First-principles data

compound	space group	case	theory	remark	result	experiment
CoMoSeO6	P21	-	r2SCAN+U+rVV10	-	density 4.98 g/cm³; energy above competing phases 45 meV/atom	-
Co8Ir	I4/mmm	-	r²SCAN	-	largest atomic moment 2.01 μB; magnetisation 1.83 T; size of the spin polarisation at Fermi level 58 %; lead of parallel spins over the best other order 215 meV per magnetic atom	-
K<sub>2</sub>Ag<sub>4</sub>In<sub>3</sub>	C2/m, monoclinic	-	r²SCAN	-	energy of formation -0.03 eV per atom	-
Cr5Ge3C	P63/mcm	-	r2SCAN+rVV10	-	shear modulus 82 GPa; Young's modulus 186 GPa	-
La<sub>2</sub>Pt<sub>4</sub>AlSi<sub>3</sub>	P-4m2, tetragonal	-	r²SCAN	-	density 10.47 g/cm³; energy above competing phases -6 meV/atom; cohesive energy 6.02 eV/atom; states at Fermi level 0.49 per eV per atom	-
langasite-type La<sub>3</sub>Zn<sub>3</sub>Ge<sub>2</sub>SbO<sub>14</sub>	-	-	r²SCAN	-	density 5.83 g/cm³; energy above competing phases 3 meV/atom; cohesive energy 5.32 eV/atom	-
TaNbW	Fmm2	-	r²SCAN	-	shear modulus 57 GPa; Young's modulus 158 GPa	TaNbW (bcc, Im-3m): Young's modulus 316.7 GPa (film, nanoindentation)
Sr<sub>4</sub>Sn<sub>11</sub>TcO<sub>16</sub>	Pm, monoclinic	-	r²SCAN	-	calculated band gap 0.78 eV	-
BiSb3Se6	P21/m	-	r2SCAN+rVV10	-	calculated least direct gap 1.15 eV	-
CuCrTeO6	Pnn2	(110) surface	r2SCAN+U	-	work function 6.77 eV	-
Ti<sub>3</sub>PdO	I4/mcm, tetragonal	-	r²SCAN	-	bulk modulus 175 GPa	-
CuAu-ordered InGaP<sub>2</sub>	-	titanium substituting for indium	the study of a defect (r2SCAN, against HSE06's band edges)	-	defect's formation energy in mid-gap, under the growth that favours it 1.72 eV	-
Mo3N2	R-3m	dilute Fe solute	r²SCAN	-	heat of solution of Fe 0.75 eV; heat of solution of Fe at saturation 0.75 eV; change of volume by one atom of Fe -2.8 Å³	-
Ba<sub>3</sub>Hf<sub>2</sub>O<sub>7</sub>	I4/mmm, tetragonal	start: r²SCAN	G₀W₀@r2SCAN	-	least direct gap by G0W0 from r2SCAN 5.80 eV; excess of the least direct gap over the band gap by G0W0 from r2SCAN 0.11 eV	-
Nb4AlC3	P63/mmc	no spin	r²SCAN	-	density 6.95 g/cm³; cohesive energy 7.17 eV/atom; states at Fermi level 0.28 per eV per atom	Nb4AlC3 (P63/mmc): density 6.98 g/cm³
CuAu-ordered CuGaS2	P-4m2	-	HSE	-	calculated least direct gap 1.74 eV; calculated band gap with spin-orbit coupling 1.73 eV	CuGaS2 (chalcopyrite, I-42d): band gap 2.54 eV (single crystal, 10 K, A-exciton series limit, E parallel c, exciton reflectivity spectra); CuGaS2 (I-42d): band gap 2.35 eV (powder, 295 K, diffuse reflectance)
Ga<sub>7</sub>Al<sub>24</sub>AsN<sub>32</sub>(010) slab	Cm, monoclinic	-	r²SCAN	-	surface energy 2.02 J/m²	-
YNiGa(101) slab	Pnma, orthorhombic	-	PET-MAD, on structures that it relaxed and DFT didn't	on (101), C next to Ga, Ni and Y, O to Ni and Y	barrier to splitting adsorbed CO by a learned potential, which relaxed the structures 1.19 eV; transition-state energy for splitting CO by a learned potential, which relaxed the structures -1.04 eV; energy of CO's fragments side by side by a learned potential, which relaxed the structures -2.63 eV	-
Zr<sub>2</sub>Al<sub>3</sub>	Fdd2, orthorhombic	-	r²SCAN	-	energy of formation -0.57 eV per atom	formation enthalpy -270 kJ/mol (Knudsen effusion)
ZnInAsSe	Pmn2<sub>1</sub>, orthorhombic	-	r²SCAN	no self-trapped carrier was found	hole self-trapping energy 0.00 eV	-
Li4Pd3Ga	R3m	(10-11) surface	r²SCAN	-	surface energy 0.89 J/m²	-
Hf<sub>3</sub>SbN	Cmcm, orthorhombic	-	r²SCAN	-	density 12.76 g/cm³; energy above competing phases 28 meV/atom; cohesive energy 6.35 eV/atom; states at Fermi level 0.28 per eV per atom	-
BaPd<sub>3</sub>Au<sub>2</sub>(11-20) slab	P6/mmm, hexagonal	-	r²SCAN	-	work function 3.91 eV	-
Y<sub>3</sub>GaS<sub>6</sub>(131) slab	Cmc2<sub>1</sub>, orthorhombic	-	r²SCAN	-	surface energy 0.69 J/m²	-
Ag2HgGeTe3S	Cm	-	HSE	-	calculated least direct gap 0.75 eV	-
Ba<sub>5</sub>Sc<sub>6</sub>O<sub>14</sub>	Cmc2<sub>1</sub>, orthorhombic	interstitial zinc atom	the study of a defect (r2SCAN, against HSE06's band edges)	-	defect's formation energy in mid-gap, under the growth that favours it -0.19 eV; interstitial's formation energy in mid-gap, from its element -0.26 eV	-
NaCaBi	P4/nmm, tetragonal	-	r2SCAN+rVV10	-	energy of formation -0.71 eV per atom	-
WMo<sub>3</sub>(210) slab	Fm-3m, cubic	-	r²SCAN	-	work function 4.15 eV	-
Ga<sub>2</sub>GeTe	I-42d, tetragonal	-	r2SCAN+rVV10	-	density 5.39 g/cm³; energy above competing phases -15 meV/atom; cohesive energy 3.38 eV/atom	-
Zn2Ti3O8	P63mc	-	r2SCANh	-	energy of formation -2.82 eV per atom	-
VFe	Fd-3m, cubic	-	r²SCAN	-	volume 12.3 Å³ per atom	VFe (Pm-3m): volume 12.32 Å³/atom (diffraction)
Sr<sub>3</sub>AlSb<sub>3</sub>	Cmce, orthorhombic	-	r²SCAN	-	electronic permittivity by r2SCAN 9.01	-